Calculated properties

| Compound | Space group | Method | Remark | Result | measured |
|---|---|---|---|---|---|
| Sr2MgNi16 | R3m | r2SCAN | - | formation energy 0.00 eV per atom | - |
| Cu2SiS3 | Cmc2_1 | r2SCAN | - | volume 17.4 Å³ per atom | - |
| CuInSe2(110)/Na2S(110) interface | - | r²SCAN+rVV10 | - | work of separation 0.622 J/m²; shortest distance across 2.53 Å; interface dipole 1.47 eV | - |
| InNi on an amorphous ZrO2 substrate | - | r²SCAN with HSE06 band edges | a learned potential made the glass; doubtful | hole barrier 3.81 eV | - |
| Al(110)/Na2PtO2(001) interface, fit 2 | - | r²SCAN+rVV10 with HSE06 band edges | this method failed a lab check: a barrier's change between two metals on one substrate | electron barrier 0.599 eV; hole barrier 2.59 eV | - |
| film of Cu2ZnSnSe4(001) on BaSnO3(100), fit 2 | - | r²SCAN+rVV10 with HSE06 band edges | - | valence offset (film less substrate) 2.11 eV; conduction offset (film less substrate) 0.294 eV | - |
| TaZn on an amorphous SiO2 substrate | - | r2SCAN | a learned potential made the glass | effective work function 4.00 eV; work function of the parted electrode 4.06 eV; unrelaxed work of separation 0.583 J/m² | - |
| Ta3Os on amorphous Al2O3 | - | r²SCAN with HSE06 band edges | a learned potential made the glass; doubtful | hole barrier 4.44 eV | - |
| InGaP (In fraction 0.25)/AlAs heterostructure on a (001) In0.125Al0.875As substrate | - | HSE06 + SOC | - | electron barrier from the first layer into the second -0.0477 eV; hole barrier from the first layer into the second 0.233 eV; calculated first layer's gap 1.73 eV; calculated second layer's gap 1.91 eV | - |
| AuSn(0001)/SrO(100) interface | - | r²SCAN+rVV10 | - | shortest distance across 2.18 Å; interface dipole 2.00 eV | - |
| Cu(111)/ML PdS2 contact | - | r²SCAN+rVV10 | the sheet didn't stay whole | unrelaxed work of separation 1.67 J/m²; spacing 2.06 Å; work function of the contact 4.94 eV; change of vacuum level on adding the sheet 0.217 eV | - |
| TbAl2Ge2 | P-3m1 | r2SCAN | - | volume 20.7 Å³ per atom | volume = 20.72 Å³/atom (diffraction) |
| monolayer WSe2 on Pt(111) | - | r²SCAN+rVV10 with HSE06 band edges | this method failed a lab check: a barrier's change between two contacts, against spectra | electron barrier 1.19 eV; hole barrier 0.560 eV | - |
| Sr2Ta2O7(010)/SrTiO3(110) interface | - | r²SCAN+rVV10 | - | work of separation 1.08 J/m²; shortest distance across 2.39 Å; interface dipole -0.313 eV | - |
| Sn(110)/TiSi2(001) (Fddd) interface | - | r²SCAN+rVV10 | - | work of separation 1.65 J/m²; shortest distance across 2.66 Å; contact potential 0.873 eV | - |
| Au(111)/CsBr(110) interface | - | r²SCAN+rVV10 with HSE06 band edges | this method failed a lab check: a barrier's change between two metals on one substrate | electron barrier 3.40 eV; hole barrier 2.16 eV | - |